| Formula | Symmetry | measured | Theory | Result |
|---|---|---|---|---|
| TiVCN | #156 | - | GGA-PBEsol | density ρ 5.566 g/cc; mean NN distance 2.091 Å; length of lattice vector a 2.842 Å; cell length c 5.324 Å; ⟨d⟩ from the V site to its 6 NNs 2.078 Å |
| CdZnS₂ | #115 | - | GGA-PBE | density ρ 4.370 g/cc; mean NN distance 2.422 Å; length of lattice vector a 4.000 Å; cell length c 5.746 Å; min. NN distance for Cd 2.551 Å |
| BiTiO3 | R-3c | - | GGA-PBEsol | density ρ 8.511 g/cc; mean NN distance 2.086 Å; length of lattice vector a 5.701 Å; cell length c 12.68 Å; ⟨d⟩ from the Ti site to its 6 NNs 2.007 Å |
| CoIr3Ni2Si3 | I-4m2 | - | GGA-PBEsol | density ρ 11.21 g/cc; mean NN distance 2.360 Å; length of lattice vector a 3.874 Å; cell length c 16.52 Å; ⟨d⟩ from the Ir site to its 4 NNs 2.377 Å |
| NiAs-type cobalt arsenide | - | CoAs (orthorhombic, Pnma): density 8.22 g/cm³ (298 K) | GGA-PBE | density ρ 8.067 g/cc; mean NN distance 2.408 Å; length of lattice vector a 3.559 Å; cell length c 5.024 Å; ⟨d⟩ from the Co site to its 8 NNs 2.434 Å |
| beta-Ge3N4 | P63/m | a = 8.038, c = 3.074 Å (β); Ge3N4 (rhombohedral, R-3): density 5.29 g/cm³ (X-ray) | GGA-PBEsol | density ρ 5.176 g/cc; mean NN distance 1.846 Å; length of lattice vector a 8.094 Å; cell length c 3.098 Å; ⟨d⟩ from the Ge site to its 4 NNs 1.850 Å |
| AlP2N3 | P-6m2 | - | PBE+D3(BJ) | density ρ 3.111 g/cc; mean NN distance 1.805 Å; length of lattice vector a 3.115 Å; cell length c 16.64 Å; ⟨d⟩ from the P site to its 3 NNs 1.805 Å |
| Pb₂SeTe | #166 | - | r²SCAN | density ρ 8.035 g/cc; mean NN distance 3.145 Å; length of lattice vector a 4.495 Å; cell length c 22.00 Å; ⟨d⟩ from the Pb site to its 6 NNs 3.179 Å |
| Sr₃PCl₃ | #221 | - | GGA-PBEsol | density ρ 3.141 g/cc; mean NN distance 2.979 Å; length of lattice vector a 5.959 Å; ⟨d⟩ from the Sr site to its 6 NNs 2.979 Å |
| ZrWMnOs | I-4m2 | - | GGA-PBE | density ρ 13.76 g/cc; mean NN distance 2.732 Å; length of lattice vector a 4.468 Å; cell length c 6.289 Å; ⟨d⟩ from the W site to its 8 NNs 2.732 Å |
| CrW3N4 | R-3m | - | GGA-PBE | density ρ 13.73 g/cc; mean NN distance 2.145 Å; length of lattice vector a 2.856 Å; cell length c 33.88 Å; ⟨d⟩ from the W site to its 6 NNs 2.209 Å |
| ZrGe₂S₂O₄ | #1 | - | r²SCAN | density ρ 3.844 g/cc; mean NN distance 1.869 Å; length of lattice vector a 4.904 Å; unit cell dimension b 5.738 Å; cell length c 5.882 Å |
| Sr₂Pt₅Zn₅ | #38 | - | GGA-PBEsol | density ρ 11.43 g/cc; mean NN distance 2.642 Å; length of lattice vector a 8.687 Å; unit cell dimension b 5.518 Å; cell length c 8.960 Å; Zn-site bond distance averaged over the first neighbor shell 2.775 Å |
| D023 HfAl3 | I4/mmm | density 6.31 g/cm³ (X-ray), a = 3.988, c = 17.157 Å (diffraction) | GGA-PBE | density ρ 6.266 g/cc; mean NN distance 2.826 Å; length of lattice vector a 3.996 Å; cell length c 17.23 Å; ⟨d⟩ from the Hf site to its 12 NNs 2.901 Å |
| HfNbO₄ | #115 | - | GGA-PBE | density ρ 8.415 g/cc; mean NN distance 2.054 Å; length of lattice vector a 3.583 Å; cell length c 5.156 Å; ⟨d⟩ from the Nb site to its 4 NNs 2.044 Å |
| CuAlOS | R3m | - | GGA-PBEsol | density ρ 4.696 g/cc; mean NN distance 2.139 Å; length of lattice vector a 3.155 Å; cell length c 17.05 Å; ⟨d⟩ from the Al site to its 3 NNs 1.977 Å |